Calculated properties

compound  symmetry  system  functional  remark  average volume per atom [Å³ per atom]  measured
hexagonal CuSnZr  P6₃/mmc  -  PBEsol  -  18.1  -
CdSiPBi  I212121  +1.2% uniaxial strain along [010]  PET-OMat-S (machine-learned potential)  -  27.7  -
cubic AgF₆Te  Fm3̄m  -  vdW-DF-cx  -  20.3  -
Zr5Ga  P4/mmm  -  MS-PBEl  -  21.8  -
rhombohedral ordered InAs₀.₈Sb₀.₂  R3m  under an applied pressure of 2 GPa  optB88-vdW  -  29.6  -
monoclinic BiGeRb₂SbSn  Cm  -  PBEsol  -  36.6  -
cubic InLaSrZn  F4̄3m  -  MACE-MPA-0 (machine-learned potential)  -  30.1  -
orthorhombic AgNi₄  Immm  -  EAM (force field)  -  12.6  -
tetragonal CV₆Zn₂  I4/mmm  -  r2SCAN  -  12.6  -
Bi2In2SO5  P1  -  PBEsol  -  16.3  -
cubic CuPPd  F4̄3m  -  MACE-MPA-0 (machine-learned potential)  -  14.9  -
tetragonal CoSi₂WZr  I4̄m2  -  HSE06  doubtful  15.3  -
Ta3V3CN2  P3m1  -  HSE06  -  11.9  -
tetragonal AlCuPt₂  P4/mmm  -  PBEsol  -  13.6  -
orthorhombic AsNbP₂Ta₂  Amm2  -1% uniaxial strain parallel to [001]  TM  -  16.0  -
FeSi2  P4/mmm  -  rev-vdW-DF2  -  12.5  volume 12.47 Å³/atom (diffraction)
rhombohedral As₂B₅P₂Sb  R3m  -  PET-MAD-S 1.6 (machine-learned potential)  -  13.7  -
rhombohedral As₂Ba₄BrH  R3̄m  biaxially strained by +3% in the (0001) plane  PBEsol  -  33.1  -
TaNb3AsP3  Pmm2  -  HISS+SOC  -  15.9  -
monoclinic aluminium selenide (Al₂Se₃)  Cc  biaxially strained by -1% in the (001) plane  r²SCAN+rVV10  -  24.4  unstrained Al2Se3 (Cc): volume 24.63 Å³/atom (diffraction)
orthorhombic AgCd₃  Cmmm  -  r2SCAN  doubtful: two programs disagree under PBEsol  20.0  -
cubic gallium(III) nitride  -  -  rMS-RPBEl  -  11.5  GaN (P63mc): volume 11.52 Å³/atom (diffraction)
monoclinic ordered Cs₀.₄Li₀.₆At  C2/m  biaxially strained by +3.6% in the (100) plane  optB88-vdW  -  43.9  -
triclinic AgCu₃Ge₂Se₂Te₄  P1  -  r2SCAN  -  26.1  -
cubic AlCu₂Ti  Fm3̄m  biaxially strained by +0.8% in the (001) plane  r2SCAN  -  13.4  unstrained AlCu2Ti (Fm-3m): volume 13.66 Å³/atom (diffraction)
BaHfP2  C2/m  -  optB88-vdW  -  24.7  -
orthorhombic LaMgNO  Pmc2₁  -  MACE-MPA-0 (machine-learned potential)  -  16.7  -
rhombohedral lanthanum chromium oxide  -  -  PBE0  not the ground state  11.7  volume 11.79 Å³/atom (diffraction)
Pb5SnSe6  P-3m1  -  PET-MAD-S 1.6 (machine-learned potential)  -  29.3  -
tetragonal Ga₂GeMgN₄  I4̄2m  -  PET-OMAD-S (machine-learned potential)  -  11.6  -
monoclinic CTiV  Cm  -  PET-OMAD-S (machine-learned potential)  -  11.6  -
orthorhombic Ca₂Co₃FeSi₄  C222  -  rVV10  -  15.3  -